Computed values

formula, space group, system, functional, remark, highest optical phonon frequency at Γ [cm⁻¹], experiment
Ba2BO3Br, "P321, trigonal", -, AM05, without LO-TO splitting, 1228, -
Pd2NiSn4, "R-3m, rhombohedral", -, DFT-PBEsol, without LO-TO splitting, 243, -
SrTiIrGa, "F-43m, cubic", -, PET-OMAD-S (machine-learned potential), without LO-TO splitting, 212, -
RbN3 (rubidium azide), "R-3m, rhombohedral", -, MACE-MPA-0 (machine-learned potential), without LO-TO splitting, 2204, RbN3 (I4/mcm): highest zone-centre phonon = 2008 cm⁻¹ (infrared)
Na2PbMnP2O8, "P-3m1, trigonal", -, SevenNet-l3i5 (machine-learned potential), without LO-TO splitting, 1070, -
Sc2SbAs, "R-3m, rhombohedral", -, MACE-MPA-0 (machine-learned potential), without LO-TO splitting, 241, -
MgMn2SeTe2, Immm, -, SevenNet-0 (machine-learned potential), not the ground state; without LO-TO splitting, 197, -
HfNbCoSi2, I-4m2, -, DFT (r2SCAN), without LO-TO splitting, 528, -
C3H12GaN, "R3m, rhombohedral", -, r2SCAN+D3(BJ), without LO-TO splitting, 3135, -
CoPt2Ni5, "I4/mmm, tetragonal", -, EAM (force field), without LO-TO splitting, 295, -
In2Al3P5, "R3m, rhombohedral", -, SevenNet-l3i5+D3(BJ) (machine-learned potential), without LO-TO splitting, 425, -
MgSc2Fe, "P4/mmm, tetragonal", -2% biaxial strain in the (001) plane, hybrid DFT (HSE06), without LO-TO splitting, 294, -
MnCo2Ga3, "P4/mmm, tetragonal", -, PET-OMat-S (machine-learned potential), without LO-TO splitting, 246, -
BaTiH4, "R-3m, rhombohedral", -, HISS, without LO-TO splitting, 1602, -
Pd4NiAuIn6, "I4/mmm, tetragonal", -, SevenNet-0 (machine-learned potential), without LO-TO splitting, 152, -
SrIn2S4 (strontium indium sulfide), "I422, tetragonal", -, PET-MAD-S 1.6 (machine-learned potential), without LO-TO splitting, 352, -
Co7Al, Fm-3m, -, SevenNet-0 (machine-learned potential), without LO-TO splitting, 353, -
Mg3HgSSe3, "Pm, monoclinic", -, DFT-PBEsol, without LO-TO splitting, 323, -
BaSrAgAs, "F-43m, cubic", -, PET-MAD-S 1.6 (machine-learned potential), without LO-TO splitting, 104, -
Ba2Au3P3, "Immm, orthorhombic", -, MACE-MPA-0 (machine-learned potential), without LO-TO splitting, 272, -
LuZrBi, P4/nmm, -, PET-OMat-S (machine-learned potential), without LO-TO splitting, 194, -
Ba4PtSeI2, "P2/m, monoclinic", -, MACE-MPA-0 (machine-learned potential), without LO-TO splitting, 118, -
SiSn, F-43m, -0.75% biaxial strain in the (111) plane, GFN1-xTB (tight binding), without LO-TO splitting, 364, -
Cd3HgS3Se, "Amm2, orthorhombic", -, PET-OMat-S (machine-learned potential), without LO-TO splitting, 265, -
Rb2YBiS4, "P2/m, monoclinic", -, PET-OMAD-S (machine-learned potential), without LO-TO splitting, 257, -
perovskite MgGeO3, Pnma, -, rigid-ion Morse (force field), without LO-TO splitting, 914, "MgGeO3 (R-3): highest zone-centre phonon = 719 cm⁻¹ (powder, 293 K, Raman spectroscopy)"
Zn2GaMg, "Pmma, orthorhombic", -, DFT-PBEsol, without LO-TO splitting, 264, -
Rb4HgP2, "R-3m, rhombohedral", -, PET-OMAD-S (machine-learned potential), without LO-TO splitting, 326, -
MnCoSn, "I4mm, tetragonal", -, DFT (r2SCAN), without LO-TO splitting, 242, -
alpha-yttrium pyrosilicate, "P-1, triclinic", -, DFT (r2SCAN), without LO-TO splitting, 1041, -
C22H14N2, P21/c, -, r2SCAN+D3(BJ), without LO-TO splitting, 3570, -
BaPdSn2, C2/c, -, PET-MAD-S 1.6 (machine-learned potential), without LO-TO splitting, 170, -